Crystal; Space group; System; Functional; Remark; Result; lab value
MoSiAs; No. 129; -; DFT-PBEsol; -; "elastic constant C33 309.4 GPa; elastic constant C44 94.64 GPa; Drude plasma energy (mean over directions) 4.211 eV; Drude plasma energy (in the basal plane) 4.240 eV; Drude plasma energy (along c) 4.152 eV; resistivity times mean free path, ρλ (mean over directions) 12.33 10⁻¹⁶ Ω m²"; -
ZrAu2; I4/mmm; -; CHGNet 0.3.0 (machine-learned potential); -; volume 19 Å³ per atom; -
titanium molybdenum carbide TiMoC; No. 119; -; PET-OMAD-S (machine-learned potential); -; volume 13 Å³ per atom; -
Mo2TaC2N; No. 164; on the lattice of Hf2TaC2N; DFT-r2SCAN; -; calculated band gap 0.0 eV; -
NiAs-type ScTe; P63/mmc; +2.4% uniaxial strain along [0001], other dimensions held; DFT-PBEsol; without LO-TO splitting; top optical phonon 218 cm⁻¹; -
Li3Al2 intermetallic; No. 166; on the lattice of Li3In2; DFT-PBE; -; density of states within about 0.2 eV of the Fermi level 0.230 states/eV per atom; -
Cs2AgBiCl6 double perovskite; -; at 1 GPa; DFT-PBEsol; -; mean electron mass 0.37 electron masses; -
cubic BAs; F-43m; -1.5% uniaxial strain along [110]; PET-MAD-S 1.6 (machine-learned potential); -; volume 14 Å³ per atom; unstrained BAs (F-43m): volume 13.63 Å³/atom (diffraction)